RbTaO3 (Pm-3m): calculated and measured properties

Static dielectric constant: calculated: DFT-LDA 377.5 | lab: 1500 (300 K, LCR meter)
Lattice constant a: calculated: r2SCAN meta-GGA 4.033 Å; HSE06 hybrid DFT 4.026 Å; DFT (PBE) 4.069 Å | lab: 4.041 Å (300 K, synchrotron powder XRD)